Simulation summary

| compound | symmetry | case | functional | result | experiment |
|---|---|---|---|---|---|
| AuGaTe2 | Ibam | - | r²SCAN | shear modulus μ 12 GPa; Young modulus 30 GPa | - |
| CdSiP2 | I-42d | - | r²SCAN | cell volume per atom 21.2 A^3/atom | - |
| Ac2BiTe | Pmmn | - | G₀W₀@r²SCAN | τ_e at 2 eV (G₀W₀) 4.8 fs; electron IMFP at 2 eV (G0W0) 3.2 nm; electron IMFP at 5 eV (G0W0) 0.5 nm; τ_h at 2 eV (G₀W₀) 12.6 fs; inelastic scattering length of holes at 2 eV in the G0W0 approximation 2.8 nm | - |
| CdAsP | I212121 | temperature: 300, mass of: Cd, mass: 65.4 | Boltzmann equation in r²SCAN, with Cd's mass set to 65.4 | r2SCAN Boltzmann-transport lattice thermal conductivity κ_lat at 300 K, averaged over x, y and z, with the mass of one element artificially changed 5.37 W m⁻¹ K⁻¹; largest principal value of the r2SCAN BTE lattice thermal conductivity tensor at 300 K with the mass of one element artificially altered 7.55 W m⁻¹ K⁻¹; lattice thermal conductivity along the least conductive direction at 300 K (BTE, r2SCAN, one element's atomic mass modified) 3.90 W m⁻¹ K⁻¹; lattice thermal conductivity anisotropy κ_max/κ_min at 300 K with one element's mass changed (BTE, r2SCAN) 1.94; isotopically pure average lattice thermal conductivity at 300 K (r2SCAN, BTE, one element's mass changed) 5.41 W m⁻¹ K⁻¹; mean relative phonon linewidth at 300 K (BTE, r2SCAN, one element's mass changed) 1.52 % | - |
| CdGaAlS4 | I-4 | - | a thermal average over PBEsol's bands (fitted to HSE06's) | HSE06 conductivity effective mass of electrons 0.262 mₑ | - |
| chalcopyrite CuAlS2 | - | - | PBEsol, with the gap widened to HSE06's | electronic dielectric constant with a scissor shift to the HSE06 band gap 5.7; static dielectric constant with the band gap corrected to the HSE06 value 7.5 | - |
| Fe2TiO5 | C2/c | - | r²SCAN | calculated E_g (direct) 1.77 eV | Fe2TiO5 (alloy, Cmcm): smallest direct gap 2.16 eV (diffuse reflectance) |
| Sr2O(SO4) | C2/m | - | r²SCAN0 | optical dielectric constant 2.59; frequency of the softest optical mode at the Brillouin-zone center -19 cm⁻¹; highest zone-centre vibrational frequency including the LO shift 1269 cm⁻¹ | - |
| MgHfIr2 | Fm-3m | - | r²SCAN | cell volume per atom 15.9 A^3/atom | - |
| Zr2AsTe2(0001) surface | R-3m | - | r²SCAN+D4 | surface formation energy 0.14 J/m^2 | - |
| Cu2NiO2 | C2/c | - | r²SCAN+U | mean free path at which the normalized cumulative κ_ph reaches 0.5 at 300 K in r²SCAN+U BTE calculations 14.4 nm; relative weight of four-phonon processes in the scattering of heat-conducting phonons at 300 K (r2SCAN+U Boltzmann transport) 17.0 %; fraction of bulk lattice thermal conductivity retained at a grain size of 50 nm (300 K, r2SCAN+U) 67.3 % | - |
| monoclinic V2O3 | - | - | r²SCAN+U | calculated bandgap energy 0.77 eV | optical gap 0.66 eV (monoclinic, low-temperature insulating phase) |
| pyrochlore Lu2Ge2O7 | - | - | r²SCAN | density 8.53 g/cm³; E_compound − E_competing phases -41 meV atom⁻¹; cohesive energy (E_coh) 6.14 eV atom⁻¹ | - |
| Dy4MgS7 | Cm | - | r²SCAN+rVV10 | cell volume per atom 21.7 A^3/atom | - |
| rhombohedral LaWN3(11-20) surface | - | - | r²SCAN+rVV10 | ionization energy 5.47 eV | - |
| Ta2Be | I4/mcm | (111) surface | r²SCAN | surface formation energy 3.10 J/m^2 | - |